Calculated properties

formula & symmetry & system & theory & result & lab value \\
\hline
Cr4GeC2P & P-6m2 & - & DFT (r2SCAN) & length of lattice vector a 3.000 Å; lattice parameter c 11.59 Å & - \\
W2Nb4C5 & C2 & vanadium replacing W, 25% V doping & DFT (r2SCAN) & length of lattice vector a 5.393 Å; b-axis length 9.461 Å; lattice parameter c 5.372 Å; average distance from the dopant site to its 5 nearest neighbors 2.138 Å; relative variation of the volume per atom -0.736 % & - \\
ordered Ga0.25Al0.75P0.75Sb0.25 & R3m & As replacing P (As(P)), 8.33% As doping & hybrid DFT (HSE06) & length of lattice vector a 8.002 Å; lattice parameter c 9.790 Å; average distance from the dopant site to its 4 nearest neighbors 2.476 Å; relative variation of the volume per atom 0.687 % & - \\
RbPS3 & Immm & - & hybrid DFT (HSE06) & length of lattice vector a 7.119 Å; b-axis length 8.918 Å; lattice parameter c 9.426 Å; density ρ 2.360 g/cm3; mean nearest-neighbour distance 2.330 Å; minimum interatomic distance 1.970 Å & a = 6.953 Å (single crystal, 223 K, single-crystal X-ray diffraction, on the paper's own axes) \\
ordered In0.6Al0.4As0.4Sb0.6 & Cm & Cd replacing Al (Cd(Al)) (site 2 of 2), 1 out of 6 & DFT (r2SCAN) & length of lattice vector a 7.575 Å; b-axis length 4.379 Å; lattice parameter c 18.40 Å; average distance from the dopant site to its 4 nearest neighbors 2.766 Å; relative variation of the volume per atom 0.310 % & - \\
Al3Ir & P6_3/mmc & - & DFT (r2SCAN) & length of lattice vector a 4.270 Å; lattice parameter c 7.746 Å & c = 7.756 Å (Na3As type) \\
Hf2FePdCu2Al2 & Pmm2 & - & DFT (r2SCAN) & length of lattice vector a 4.371 Å; b-axis length 4.371 Å; lattice parameter c 6.288 Å & - \\
Sr2SnO4 (distrontium stannate) & Cmce & Br replacing O (Br(O)) (4-fold site), 1 out of 16 & DFT (r2SCAN) & length of lattice vector a 6.072 Å; b-axis length 12.28 Å; lattice parameter c 6.115 Å; average distance from the dopant site to its 2 nearest neighbors 2.737 Å; relative variation of the volume per atom 9.534 % & - \\